First-principles data

## GaAl2N3 (Cm, no. 8), neutral N vacancy (V_N) (site 2 of 6), supercell size: 36 atoms, reference: pure elements
SevenNet-l3i5+D3(BJ) (machine-learned potential) results
formation energy: 6.84 eV

## Ge6Si (Cm, no. 8), B incorporated on the Si sublattice (B_Si) (site 2 of 2), substitution level 1/6
DFT-LDA results
remark: doubtful: it includes the strain energy of another functional's geometry
substitution energy: 0.72 eV

## MoSSe (R3m, no. 160), Br incorporated on the S sublattice (Br_S), 1 in every 12, with -3% equibiaxial strain parallel to (0001) in the ordered crystal's frame
PBE+D3(BJ) results
lattice constant a: 3.120 Å
lattice constant c: 18.91 Å
mean distance from the doped site to its 3 nearest neighbours: 2.567 Å
change in volume per atom: 0.996 %

## Pt4Tl2Bi3I3 (Cm, no. 8), ultrathin sheet, 2 layers thick
r²SCAN+D3(BJ) results
theoretical band gap: 0.83 eV

## SrS, (001) thin film, roughly 9 angstroms thick
DFT-LDA results
electron affinity: 2.41 eV

## InGa4AlP6 (P1)
HSE results
theoretical widest gap near the Fermi level: 2.156 eV
theoretical gap between filled and empty levels: 2.156 eV

## Pb2TeSe (P4/mmm, no. 123)
GGA-PBE results
volume: 32.9 Å³/atom

## ZrTaSnSe6, ultrathin sheet
r²SCAN results
work function: 5.45 eV

## Sn2Ge2Se3Te (Pm), sheet, 1 layer
PBE0@PBE results
remark: doubtful
electron affinity: 3.10 eV

## Cd2In3GaS8 (C2)
r²SCAN results
mean electron effective mass: 0.23 m_e

## W5Ge3 (P63/mcm), neutral W-on-Ge antisite, 32-atom cell
GGA-PBE results
density of states within about 0.4 eV of the Fermi level: 0.634 states/eV per atom

## face-centered cubic Au
GGA-PBE results
lattice constant a: 4.175 Å
density: 17.98 g/cm³
mean distance to the nearest neighbour: 2.952 Å
shortest distance between two atoms: 2.952 Å
lab value: a = 4.08 Å (fcc), density 19.32 g/cm³ (ccp, 293 K)

## NaLiS2 (P3m1, no. 156)
revPBE results
volume: 21.0 Å³/atom

## SiGe3O8 (C2, no. 5)
GGA-PBE results
remark: doubtful
mean distance to the nearest neighbour: 1.709 Å
mean distance from Ge to its 4 nearest neighbours: 1.763 Å

## Hf4SSe7 (P1), Sb substituting for Se (site 5 of 7), 1 in 14
PBE+D3(BJ) results
lattice constant a: 3.690 Å
lattice constant b: 6.407 Å
lattice constant c: 12.72 Å
mean distance from the doped site to its 3 nearest neighbours: 2.930 Å
change in volume per atom: 0.092 %

## Mg2TiGeO6 (R3, no. 146), neutral Ge on the Mg site (Ge_Mg) (site 2 of 2), 40-atom simulation cell
mBJ results
theoretical widest gap near the Fermi level: 2.869 eV
theoretical gap between filled and empty levels: 1.556 eV

## SnSi2O6 (C2, no. 5)
GGA-PBEsol results
lattice constant a: 9.201 Å
lattice constant b: 4.869 Å
lattice constant c: 5.686 Å
density: 3.532 g/cm³
mean distance to the nearest neighbour: 1.662 Å
β of the conventional cell: 90.72 °

## Cd7HgSe6Te2 (Amm2, no. 38), As incorporated on the Se sublattice (As_Se) (site 4 of 4), substitution level 1/12
GGA-PBEsol results
substitution energy: 1.91 eV

## cubic ZnSe, (110) slab, 10.1 Å thick
HSE06@PBE results
electron affinity: 3.71 eV
lab value: electron affinity 4.12 eV ((110) face, photoemission ionisation energy minus band gap)

## Co4GeSi3 (R3, no. 146), neutral Co vacancy (V_Co) (next to 6 Co, 1 Ge and 6 Si), supercell size: 32 atoms, reference: pure elements
GGA-PBEsol results
remark: doubtful: it includes the strain energy of another functional's geometry
formation energy: 1.59 eV

## CrRuCuIn (P4mm, no. 99)
GGA-PBEsol results
remark: not the ground state
net magnetic moment: 0.82 μB/atom

## In2Ga2P2SbAs (Cm, no. 8)
GGA-PBEsol results
density: 5.117 g/cm³
mean distance to the nearest neighbour: 2.475 Å
lattice constant a: 13.86 Å
lattice constant b: 4.143 Å
lattice constant c: 7.206 Å
β of the conventional cell: 100.0 °

## CdCl2 (R-3m, no. 166), ultrathin sheet, 2 layers thick
DFT-LDA results
theoretical smallest direct gap: 3.436 eV
lab value: bulk CdCl2 (R-3m): band gap 6.4 eV (single crystal, near-normal-incidence reflectance)

## Ga3Al3As5Sb (P3m1, no. 156), Si incorporated on the Ga sublattice (Si_Ga) (next to 1 As and 3 Sb), 16.7% Si-doped
r²SCAN results
lattice constant a: 4.073 Å
lattice constant c: 19.86 Å
mean distance from the doped site to its 4 nearest neighbours: 2.512 Å
change in volume per atom: -0.011 %

## MgZnO2 (Cmmm, no. 65), neutral Zn vacancy (V_Zn), supercell size: 32 atoms, reference: pure elements
GGA-PBEsol results
formation energy: 6.02 eV

## Cs2Ge2Cl3Br3 (Cm, no. 8)
GW (G₀W₀@PBE) results
theoretical band gap: 0.80 eV

## Ga5AsSb4 (R3m, no. 160), Te incorporated on the Sb sublattice (Te_Sb) (site 1 of 4), 25% Te-doped
GGA-PBEsol results
lattice constant a: 4.328 Å
lattice constant c: 52.34 Å
mean distance from the doped site to its 4 nearest neighbours: 2.717 Å
change in volume per atom: 3.470 %

## WS2 (P63/mmc, no. 194), ultrathin sheet, 1L
PBE+SOC results
ionization energy: 5.47 eV
lab value: WS2 (R3m): ionisation energy 5.74 eV (film, 1 layer)

## In2GaAl3N6 (Cm, no. 8)
GGA-PBEsol results
lattice constant a: 12.05 Å
lattice constant b: 3.244 Å
lattice constant c: 7.699 Å

## SnSb2Te4 (R-3m, no. 166)
DFT-LDA results
remark: doubtful: it includes the strain energy of another functional's geometry
formation energy: -0.15 eV/atom
lab value: formation enthalpy -143.6 kJ/mol (powder, 298 K, EMF of concentration cells)

## Al3As2Sb (Imm2, no. 44), (100) slab, 8.3 Å thick
GGA-PBE results
electron affinity: 4.00 eV

## epsilon-FeSi-type NiSi, Ir incorporated on the Ni sublattice (Ir_Ni), substitution level 1/16
r²SCAN results
remark: doubtful: the average over energy may be far from the value at the Fermi level itself, and can even change the other way
density of states within about 0.4 eV of the Fermi level: 0.319 states/eV per atom